DFT results

When cubic Ti₃Sn (space group #221) (+2.4% biaxial strain in the (110) plane, other dimensions held) is calculated with LDA, the density of states N(E) averaged over approximately E_F ± 0.2 eV is 1.499 states/eV per atom, the avg. Fermi velocity v_F is 1.839 10⁵ m/s, the strain energy is 17.85 meV atom⁻¹ and the average in-plane stress (tensile positive) is 6.589 GPa. When B19 VPt (+3.6% uniaxial strain along [100], other dimensions held) is calculated with TM, the avg. Fermi velocity v_F is 2.994 10⁵ m/s, the strain energy is 26.93 meV atom⁻¹ and the uniaxial stress (tension positive) is 15.59 GPa. Measurements on unstrained CsCuBr3 (orthorhombic, face-sharing octahedral dimers, C2221) find a band gap of 1.8 eV (powder, 300 K, diffuse reflectance UV-Vis). We ran HLE16 on tetragonal CsCuBr₃ (cesium tribromocuprate(II)) (space group #139) (+2.4% uniaxial strain along [001]) and found that its calculated energy gap is 0.3 eV. We ran WC on Rb2Sn2AsBi (space group P3m1) (remark: doubtful: the gap is so narrow that the bands may be crossed or inverted) and found that its calculated E_g^dir is 0.112 eV. When orthorhombic Ta₃Ti₂W₃ (space group #71) (+1.6% uniaxial strain along [001]) is calculated with OFR2, the density of states N(E) averaged over approximately E_F ± 0.2 eV is 1.031 states/eV per atom. We ran r2SCAN on cubic CoCu (space group #221) (at 10 GPa) and found that its density of states N(E) averaged over approximately E_F ± 0.2 eV is 0.801 states/eV per atom, its avg. Fermi velocity v_F is 3.938 10⁵ m/s, its spin polarisation of the electronic states near the Fermi level is -63.31 %, its maximum spin magnetic moment on a single atom is 1.736 Bohr magnetons and its enthalpy relative to the P3̄m1 phase is 267.6 meV atom⁻¹. When YScNb3C4 (space group Cm) (-1.2% biaxial strain in the (001) plane) is calculated with PBEsol, the cell volume per atom is 13 Å^3/atom. When tetragonal Fe₄N₃ (space group #139) (spins alternating (110) planes) is calculated with PBEsol, the cell volume per atom is 8 Å^3/atom. We ran PBEsol+DMFT on tetragonal MgAg₂TiSe₄ (space group #82) and found that its calculated energy gap is 1.3 eV. When cubic K₂TaAlO₆ (space group #225) (-3% uniaxial strain along [001]) is calculated with r²SCAN+SOC, the cell volume per atom is 12 Å^3/atom. We ran optB88-vdW on rhombohedral Sc₂In₂GaN₅ (space group #166) (remark: doubtful) and found that its directionally averaged hole effective mass (harmonic mean) is 0.653 m_e. When trigonal InGeS₃ (space group #162) is calculated with PET-OMAD-S+D3(BJ) (machine-learned potential), the bulk modulus is 44 GPa.